With r2SCAN+rVV10, we obtain for ThI3Cl (space group C2/m) a hole DOS effective mass of 2.1 m_e, an effective valence band density of states (300 K) of 7.7e+19 cm^-3 and a valence-band separation Ev1 − Ev2 of 0.07 eV.
Calculations on Sr2CuAu4Sn3 (space group P-4m2) with r²SCAN yield an EFG tensor eigenvalue Vzz for Sr of -0.45 ×10²¹ V/m², a (Vxx − Vyy)/Vzz at the Sr site of 0.09, a modulus of the strontium nuclear quadrupole coupling e²Qq/h of 3.34 MHz, a highest Sr NQR frequency of 0.556 MHz, an EFG tensor eigenvalue Vzz for Cu of 2.86 ×10²¹ V/m² and a (Vxx − Vyy)/Vzz at the Cu site of 0.00.
Calculations on Tm3Co2Ge4 (space group C2/m) with r²SCAN yield a N(EF) of 0.46 per eV per atom.
Calculations on β-TiCu3 with r²SCAN yield a stiffness matrix element C44 of 63.1 GPa, a stiffness matrix element C55 of 39.1 GPa and a stiffness matrix element C66 of 54.7 GPa.
Calculations on Ba5AgSi2 (space group I4/mcm) with r²SCAN yield a log-log slope of magnetic moment versus volume of 0.52 and an incompressibility K of 21.7 GPa.
With HSE06, we obtain for CsWO2F3 (space group Imma) a theoretical direct gap Eg^dir of 5.81 eV, a theoretical band gap with SOC of 5.64 eV and a theoretical minimum direct band gap with spin-orbit coupling of 5.67 eV.
With r²SCAN, we obtain for Hf2Sn (space group Pnma) a theoretical band gap with SOC of 0.00 eV.
Calculations on Cs4K2CuSi2O8 (space group P4_2/mnm) with r2SCAN+U yield a ΔE_hull of 0.0 meV atom⁻¹ and a mass density of 4.26 g/cc.
With r2SCAN+rVV10, we obtain for ZrH2I2Br2 (space group C2/m) an occupied Br 4p band center relative to the valence band maximum of -1.42 eV.
Calculations on CsNa2TcO4 (space group I-42m) with r2SCAN shifted to the HSE06 gap yield an ordinary refractive index at 589 nm of 1.85 and a refractive index at 589 nm for light polarized along c of 1.87.
With r2SCAN+U, we obtain for NaCuF3 (space group P21/c) an E_f of -2.3 eV per atom.
Calculations on RbVOF3 (space group Pbam) with r2SCAN+U shifted to the HSE06 gap yield a real part of the refractive index for E ∥ a at 589 nm of 1.74, a real part of the refractive index for E ∥ b at 589 nm of 1.52 and a refractive index at 589 nm for light polarized along c of 1.49.
With r²SCAN, we obtain for LaHfAu2Ga2 (space group P-6m2) a density of states at the Fermi level with spin-orbit coupling of 0.49 per eV per atom.
Calculations on Cu5Zn8 (space group I-43m) with r²SCAN yield a bulk modulus B of 126 GPa. When it is measured, the bulk modulus is 121 GPa (synchrotron powder XRD in a diamond anvil cell to 50 GPa).
Calculations on RbLiPaS3 (space group Cmcm) with r2SCAN+rVV10 yield a minimum lithium–sulfur bond distance d_min of 2.39 angstrom, a minimum protactinium–sulfur bond distance d_min of 2.75 angstrom and a minimum rubidium–sulfur bond distance d_min of 3.35 angstrom.
Calculations on PbNiMo2O8 (space group P-3m1) with r2SCAN+U yield a me* in the ab plane of 1.6 m_e and an electron effective mass along c of 16 m_e.
With r²SCAN, we obtain for Y6Ru5Au (space group Immm) a C_abs/V of a small sphere in water (400–700 nm) of 20 μm²/μm³ and a C_abs/V of a small sphere in water (700–1350 nm) of 6.1 μm²/μm³.
Calculations on KNaFe2Br8 (space group P-3) with r2SCAN+U+rVV10 yield a minimum iron–bromine bond distance d_min of 2.35 angstrom, a minimum sodium–bromine bond distance d_min of 2.90 angstrom and a minimum potassium–bromine bond distance d_min of 3.81 angstrom.
Calculations on Sr3CoTaO7 (space group Aea2) with r2SCAN+U yield a hole effective mass along the b axis of 0.62 m_e and a hole eff. mass (a direction) of 0.63 m_e.
With r²SCAN, we obtain for CrFe7 (space group I4/mmm) a width of the hyperbolic region of 0.00 eV and an interband ε2 averaged over 800–2500 nm of 50.
With r²SCAN, we obtain for Zr6PdAl2 (space group P-62m) a modulus of the aluminum nuclear quadrupole coupling e²Qq/h of 11.5 MHz and a highest Al NQR frequency of 3.46 MHz.
Calculations on HfNi4Rh (space group F-43m) with r²SCAN yield a shear modulus G of 109 GPa, an E of 280 GPa, a Poisson's ratio σ of 0.29, a mass density of 11.5 g/cc, an incompressibility K of 218 GPa and an elastic anisotropy (universal index) of 0.01.
Calculations on Na5Zr2F13 (space group C2/m) with r²SCAN yield a 4d-projected electron count per Zr site in the occupied bands of 1.5, an occupied Zr 4d band center relative to the valence band maximum of -2.61 eV, a 2p-projected electron count per F site in the occupied bands of 5.6 and an occupied F 2p band center relative to the valence band maximum of -1.39 eV.
With r²SCAN, we obtain for NbW5Mo6 (space group Immm) a width of the hyperbolic region of 0.00 eV and an interband ε2 averaged over 800–2500 nm of 31.